Within PBEsol, the (110) surface of CaC2-I (space group I4/mmm) (8.1 Å film) is found to have a computed E_g^dir of 1.764 eV.
Within HSE06@PBE, Al2PAs(11-20) surface (space group R3m) (13.8 Å thick film) is found to have a computed E_g^dir of 1.970 eV.
Within r²SCAN, Sn2SSe(11-20) surface (space group R-3m) (8.3 Å thick film) is found to have a computed E_g^dir of 1.033 eV.
sodium bismuth fluoride(11-20) surface (space group R-3m) (6.2 Å thick film) was studied in PBE, where its computed E_g^dir equals 3.833 eV.
Within HSE06@PBE, Al4GeO8(001) surface (space group C2/m) (15.2 Å thick film) is found to have a computed E_g^dir of 3.642 eV.
A (0001)-oriented film of Ba3GaN3 (roughly 8 angstroms thick, using the ordered phase's crystallographic axes) was studied in r²SCAN, where its computed E_g^dir equals 1.016 eV.
Within PBE0@PBE, a sheet of GaS (space group P63mc) (3 layers) is found to have a computed E_g^dir of 3.465 eV. Measurements on bulk GaS (P63/mmc) find a smallest direct gap of 2.92 eV (modulated reflectance at room temperature).
An isolated sheet of PbTiCl6 (space group R3) (number of layers: 1) was studied in HSE03, where its computed E_g^dir equals 2.886 eV.
ZrSiO4 (space group I-4m2) was studied in HSE06@PBE, where its computed E_g^dir equals 5.205 eV.
barium orthostannate(001) surface (space group I4/mmm) (6.7 Å thick film) was studied in WC, where its computed E_g^dir equals 2.710 eV.
GeSi2N4(010) surface (space group P2_1/m) (5.9 Å thick film) was studied in PBE0@PBE, where its computed E_g^dir equals 3.719 eV.
Within HSE06@PBE, BeCdSn2P4 (space group I-4) is found to have a computed E_g^dir of 1.526 eV.
Al5P4As(100) surface (space group I-4) (17.6 Å thick film) was studied in PBE, where its computed E_g^dir equals 1.047 eV.
1T-hafnium disulfide was studied in HSE06, where its computed E_g^dir equals 2.682 eV.
Within HSE06@PBE, a sheet of LaOI (space group P4/nmm) (1 layer) is found to have a computed E_g^dir of 5.406 eV. In experiments on bulk LaOI (P4/nmm), the optical gap is 4.82 eV (powder, diffuse reflectance edge).
An isolated sheet of BiScSe2Te (space group R3m) (number of layers: 1) was studied in optB88-vdW, where its computed E_g^dir equals 0.890 eV.
Within LDA, an isolated sheet of Sn2SSe3 (space group Cm) (number of layers: 1) is found to have a computed E_g^dir of 0.837 eV.
niobium oxide diiodide (space group C2) was studied in HSE06@PBE, where its computed E_g^dir equals 1.796 eV.
thallium gallium telluride(100) surface (space group I4/mcm) (8.4 Å thick film) was studied in HSE06@PBE, where its computed E_g^dir equals 1.437 eV.
Within PBE, cubic indium nitride(110) surface (10.6 Å thick film) is found to have a computed E_g^dir of 0.471 eV. When bulk InN (zincblende, F-43m) is measured, the band gap is 0.61 eV (direct).
W2MoS6 (space group Cm) was studied in HSE06@PBE, where its computed E_g^dir equals 2.163 eV.
HfTi2Si3C6(010) surface (space group Cm) (14.5 Å thick film) was studied in PBE, where its computed E_g^dir equals 0.866 eV.
Within HSE06, wurtzite aluminum phosphide (space group P6_3mc) is found to have a computed E_g^dir of 3.232 eV. Measurements on AlP (cubic, F-43m) find a smallest direct gap of 3.6 eV (4.2 K, at Γ point).
The (100) surface of Tl2CdGeTe4 (space group I-42m) (12.5 Å film) was studied in PW91, where its computed E_g^dir equals 0.834 eV.